First-principles data

hexagonal SiSn [P6_3mc, no. 186], -1.5% biaxial strain parallel to (0001); DFT (PBEsol); volume per atom 26.3 Å3/atom
cubic SrCaCdGa [F-43m, no. 216]; SevenNet-0 (machine-learned potential); volume per atom 29.2 Å3/atom
hexagonal HfCuGe [P-6m2, no. 187]; DFT (PBEsol) (remark: doubtful: it relaxed to a cell whose proportions differ from the given one's by over 8%); volume per atom 15.6 Å3/atom
MgGaAl [Imma]; PET-OMAD-S (machine-learned potential); volume per atom 18.4 Å3/atom
rhombohedral InAlPAs [R3m, no. 160], under an applied pressure of 3 GPa; optB86b-vdW; volume per atom 23.5 Å3/atom
hexagonal ZrNbMoN3 [P6_322, no. 182]; MS-B86bl; volume per atom 11.0 Å3/atom
WZ gallium arsenide, -1.5% biaxial strain parallel to (11-20); DFT (PBEsol); volume per atom 22.2 Å3/atom [measured: unstrained GaAs (F-43m): volume 22.59 Å³/atom (diffraction)]
monoclinic tungsten diarsenide [C2/m, no. 12], +1.2% biaxial strain parallel to (010); DFT (PBEsol); volume per atom 16.9 Å3/atom
hcp Mn [P63/mmc]; SCAN; volume per atom 10.4 Å3/atom [measured: Mn (I-43m): volume 12.21 Å³/atom (298 K, diffraction)]
monoclinic Cd6Te5Se [Cm, no. 8]; PET-OMat-S (machine-learned potential); volume per atom 35.2 Å3/atom
orthorhombic Sn2Pb3Si3 [Cmm2, no. 35], +1% biaxial strain parallel to (001); DFT (PBEsol); volume per atom 30.9 Å3/atom
orthorhombic HfNbTa2Ge2 [Cmcm, no. 63], under an applied pressure of 10 GPa; DFT (r2SCAN); volume per atom 16.9 Å3/atom
tetragonal OCl2 [I4_1/amd, no. 141]; rVV10; volume per atom 20.7 Å3/atom
tetragonal La2AlCd [P4/mmm, no. 123]; r2SCAN+D4; volume per atom 28.6 Å3/atom
Y4Te3Se2S2 [C2]; MACE-MPA-0 (machine-learned potential); volume per atom 29.3 Å3/atom
BaSrCu4 [Immm]; SG4; volume per atom 22.5 Å3/atom
rhombohedral Tl2Ga2AlSb5 [R3m, no. 160]; DFT (PBEsol); volume per atom 31.8 Å3/atom
Ga4B2As3Sb3 [P3m1], +1% biaxial strain in the (0001) plane; PBEsol+D3(BJ); volume per atom 22.1 Å3/atom
BeCd2ZnTe4 [R3m]; SOGGA; volume per atom 29.1 Å3/atom
tetragonal La2PSe [P4/mmm, no. 123]; DFT-LDA; volume per atom 26.6 Å3/atom
trigonal CaZn7O8 [P3m1, no. 156]; vdW-DF2; volume per atom 13.6 Å3/atom
rhombohedral Hg4S3Te [R3m, no. 160]; r2SCAN+SOC; volume per atom 27.9 Å3/atom
cubic Rb2AuI [Fm-3m, no. 225]; DFT (PBEsol); volume per atom 37.4 Å3/atom
AuLiCuPSe4 [I-4], +1.5% uniaxial strain along [001]; DFT (r2SCAN); volume per atom 22.3 Å3/atom